DFT results

* MgGa2P2 (space group R-3m): PBE density of states within about 0.2 eV of the Fermi level 0.077 states/eV per atom, shear modulus (Hill average) 41.09 GPa, Young's modulus (Hill average) 102.5 GPa, elastic constant C11 132.6 GPa, elastic constant C12 38.13 GPa, elastic constant C13 33.53 GPa
* TiWZn6 (space group P4/mmm): vdW-DF2 density of states within about 0.2 eV of the Fermi level 0.411 states/eV per atom
* LiPdAl2 (space group Fm-3m): revPBE density of states within about 0.2 eV of the Fermi level 0.226 states/eV per atom, mean Fermi velocity 10.83 10⁵ m/s
* WMoN2 (space group P63/mmc), +2% uniaxial strain along [1-100]: LDA density of states within about 0.2 eV of the Fermi level 0.363 states/eV per atom, uniaxial stress, positive in tension 10.38 GPa
* A15 V3Sb: PBEsol (remark: doubtful) density of states within about 0.2 eV of the Fermi level 0.609 states/eV per atom
* CoSiH3 (space group Cmcm), at a pressure of 4 GPa: optB88-vdW density of states within about 0.2 eV of the Fermi level 0.118 states/eV per atom
* Nb2HfCN2 (space group I4/mmm): PBE density of states within about 0.2 eV of the Fermi level 0.424 states/eV per atom
* SnBi2Se2S (space group Imm2), +1% uniaxial strain along [010], other dimensions held: PBE density of states within about 0.2 eV of the Fermi level 0.462 states/eV per atom, energy relative to the unstrained cell 0.724 meV/atom, uniaxial stress, positive in tension 0.921 GPa
* WVC2 (space group Pmm2), +1% equibiaxial strain in (001): revTPSS density of states within about 0.2 eV of the Fermi level 0.726 states/eV per atom, mean Fermi velocity 3.069 10⁵ m/s
* In3BP3Sb (space group P3m1): PBEsol density of states within about 0.2 eV of the Fermi level 0.226 states/eV per atom
* Rb2CdHfS4 (space group P-6m2), fixed Rb2CdHfSe4 cell: SCAN (remark: doubtful: the average over energy may be far from the value at the Fermi level itself, and can even change the other way) density of states within about 0.2 eV of the Fermi level 0.435 states/eV per atom
* Hf4InAlC2 (space group P-6m2): PBEsol density of states within about 0.2 eV of the Fermi level 0.262 states/eV per atom
* L12 LuAl3 (space group Pm-3m): LDA density of states within about 0.2 eV of the Fermi level 0.314 states/eV per atom
* WMoO5 (space group I4mm): PBEsol density of states within about 0.2 eV of the Fermi level 0.396 states/eV per atom
* TaSiC2 (space group P63mc): PBEsol density of states within about 0.2 eV of the Fermi level 0.350 states/eV per atom
* copper (Cu): PBEsol density of states within about 0.2 eV of the Fermi level 0.296 states/eV per atom, mean Fermi velocity 10.98 10⁵ m/s, shear modulus (Hill average) 58.59 GPa, Young's modulus (Hill average) 157.1 GPa, elastic constant C11 204.2 GPa, elastic constant C12 144.3 GPa; vs measured: shear modulus = 45 GPa (fcc), Young's modulus = 117 GPa (hard temper), C11 = 170 GPa (fcc, single crystal, listed beside 0 K calculations), C12 = 121.4 GPa (fcc)
* HfVO4 (space group P4/mmm): r2SCAN density of states within about 0.2 eV of the Fermi level 0.135 states/eV per atom, spin polarisation near the Fermi level 99.83 %, largest spin moment on one atom 1.105 μB
* LaVN2Br2 (space group Pmm2): PBE+D3(BJ) (remark: doubtful) density of states within about 0.2 eV of the Fermi level 0.148 states/eV per atom
* BaBiSe2Br (space group I4mm): PBEsol density of states within about 0.2 eV of the Fermi level 0.259 states/eV per atom
* A15 Ta3Au: LDA density of states within about 0.2 eV of the Fermi level 1.349 states/eV per atom
* double perovskite barium iron molybdenum oxide, under uniaxial strain of +1.5% in the [111] direction: SCAN density of states within about 0.2 eV of the Fermi level 0.178 states/eV per atom, spin polarisation near the Fermi level -100 %, largest spin moment on one atom 3.859 μB; vs measured: Ba2FeMoO6 (Fm-3m): ordered moment = 4.1 μB (for Fe, give or take 0.1, at 10 K, by neutron diffraction, on a powder)
* MoWCO (space group P3m1): PBEsol density of states within about 0.2 eV of the Fermi level 0.374 states/eV per atom, mean Fermi velocity 3.159 10⁵ m/s
* TiW2NbSi4 (space group Pmm2): WC density of states within about 0.2 eV of the Fermi level 0.484 states/eV per atom
* NaCuAlS3 (space group Imm2): PBE density of states within about 0.2 eV of the Fermi level 0.298 states/eV per atom